formula & symmetry & system & expt. & functional & remark & result \\
\hline
hexagonal gallium(III) nitride & P63/mmc & at 2 gigapascals & GaN (hexagonal, P63mc) at ambient pressure: band gap 3.4 eV & HSE06@PBE & - & calculated direct band gap 2.853 eV \\
tetragonal Pb5S2Se2Te & I-4m2 & - & - & PBEsol & doubtful: it relaxed to a cell whose proportions differ from the given one's by over 8% & formation enthalpy -0.27 eV per atom \\
CdMnSe2 & Pm & +1% biaxial strain in the (100) plane & - & PBEsol & - & V/N 26.0 Å³/atom \\
HfZr3O8 & C222 & - & - & LDA & - & distance from zirconium to the furthest atom in its first coordination sphere 2.136 Å \\
monoclinic Hf3CN2 & P2/m & - & - & r2SCAN & - & V/N 11.8 Å³/atom \\
cubic CoMo2 & Fm-3m & at 4 gigapascals & - & PBEsol & - & a-axis length 5.639 Å; ρ 9.290 g cm⁻³; mean distance to the closest neighbouring atom 2.442 Å; shortest Co–neighbor distance in the first coordination shell 2.442 Å; distance from cobalt to the furthest atom in its first coordination sphere 2.442 Å; volumetric change -1.686 % \\
GeSi2 & P3m1 & -1% uniaxial strain along [0001] & - & PBEsol & - & electron effective mass 0.27 m0 \\
InTe & P63/mmc & - & InTe (Fm-3m): volume 29.22 Å³/atom (diffraction) & PET-OMat-S (machine-learned potential) & - & V/N 31.5 Å³/atom \\
hexagonal ordered W0.5Mo0.5S2 & P-6m2 & at 1 gigapascals & W0.5Mo0.5S2 (alloy, P63/mmc) at ambient pressure: band gap 1.4 eV (photoluminescence at ambient conditions) & GW (G0W0@LDA) & - & calculated bandgap 1.15 eV \\
trigonal MoSnS2Se2 & P3m1 & -0.8% (0001) biaxial strain & - & PBE+D3(BJ) & - & V/N 20.5 Å³/atom \\
trigonal TaSiC2 & P3m1 & -0.5% (10-10) biaxial strain & - & SevenNet-l3i5 (machine-learned potential) & - & V/N 12.3 Å³/atom \\
hexagonal Co2Rh & P-6m2 & - & - & MACE-MPA-0 (machine-learned potential) & - & V/N 12.3 Å³/atom \\
tetragonal Ni7Ca2Li & P-4m2 & - & - & PBE & - & formation enthalpy 0.03 eV per atom \\
tetragonal Bi2MnCa & P4/nmm & +3.6% equibiaxial strain in (100), other strain components zero & - & PBEsol & - & mean distance to the closest neighbouring atom 3.054 Å; shortest Ca–neighbor distance in the first coordination shell 3.415 Å; distance from calcium to the furthest atom in its first coordination sphere 3.693 Å \\
tetragonal rubidium lanthanum tantalate & P4/mmm & +1% (110) biaxial strain & - & HSE06@PBE & - & calculated direct band gap 4.355 eV \\
rhombohedral MoZrN2 & R-3m & -1.5% (10-10) biaxial strain & - & PBE & - & V/N 11.0 Å³/atom \\
tetragonal Ru2MoNb & P4/mmm & - & - & MS2 & - & density of states within about 0.2 eV of the Fermi energy 1.073 states/eV per atom \\
orthorhombic Pt2Gd2Ge & Fdd2 & - & - & PBE+U & - & a-axis length 9.810 Å; unit-cell parameter b 15.69 Å; cell length c 5.568 Å \\
triclinic Sn2Si4CGe5 & P1 & - & - & GFN1-xTB (tight binding) & - & GH 32.38 GPa; E_Hill 85.27 GPa; Poisson's ratio (Voigt–Reuss–Hill average) 0.317; empirical-model Hv 4.889 GPa; polycrystalline longitudinal sound velocity 5.147 km s⁻¹; speed of sound (shear waves, polycrystal) 2.665 km s⁻¹ \\
tetragonal Ti2PbBaO6 & I4mm & -0.8% (001) biaxial strain & - & PBEsol & doubtful & electron effective mass 0.68 m0 \\
monoclinic ordered Hf0.75Zr0.25O2 & C2/c & - & - & SCAN & doubtful: it includes the strain energy of another functional's geometry & ΔE vs. Amm2 order -0.559 meV atom⁻¹ \\
indium(III) antimonide-I & - & -0.8% uniaxial strain parallel to [111] & unstrained InSb (F-43m): volume 33.85 Å³/atom (diffraction) & RPBE & - & V/N 37.7 Å³/atom \\
tetragonal SnTiBa2O6 & P4/mmm & - & - & BLYP & - & formation enthalpy -2.76 eV per atom \\
orthorhombic potassium arsenite & Pbcm & +2% (100) biaxial strain & KAsO2 (Pbcm): a = 7.151, b = 7.48, c = 5.392 Å (crystal structure determination, on the paper's own axes) & PBEsol & - & a-axis length 7.106 Å; unit-cell parameter b 7.536 Å; cell length c 5.526 Å; ρ 3.277 g cm⁻³; mean distance to the closest neighbouring atom 1.994 Å; shortest As–neighbor distance in the first coordination shell 1.712 Å \\
cotunnite-type barium hydride & - & - & density 4.16 g/cm³, a = 6.792, b = 4.168, c = 7.858 Å (diffraction, on the paper's own axes) & PBEsol & - & ρ 4.326 g cm⁻³; mean distance to the closest neighbouring atom 2.639 Å; a-axis length 6.695 Å; unit-cell parameter b 4.119 Å; cell length c 7.758 Å; ⟨dNN⟩ (Ba site, 9-fold coordination) 2.754 Å \\
orthorhombic TaCu & Cmcm & - & - & AM05 & - & density of states within about 0.2 eV of the Fermi energy 0.694 states/eV per atom \\
monoclinic molybdenum sulfide selenide & C2/m & +1% (100) biaxial strain & - & r²SCAN+D3(BJ) & - & hole effective mass mh* harmonically averaged over directions 0.779 m0; strain energy per atom 2.808 meV atom⁻¹; average in-plane stress (tensile positive) 2.462 GPa \\
cristobalite-type boron phosphate & - & +2.25% (001) biaxial strain & - & r2SCAN & - & strain energy per atom 2.178 meV atom⁻¹; average in-plane stress (tensile positive) 2.004 GPa \\
LaAl6 & Pm-3m & - & - & PET-MAD-S 1.6 (machine-learned potential) & - & formation enthalpy 0.54 eV per atom \\
tetragonal AlSnCoRu & P4mm & +2% (001) biaxial strain & - & PBE & - & V/N 14.8 Å³/atom \\
hexagonal HfLu2Ba & P-6m2 & - & - & PET-MAD-S 1.6 (machine-learned potential) & - & V/N 30.3 Å³/atom \\
hexagonal ordered Mo0.5W0.5Se2 & P-6m2 & - & - & PET-OMat-S (machine-learned potential) & doubtful: it includes the strain energy of another functional's geometry & formation enthalpy -0.59 eV per atom \\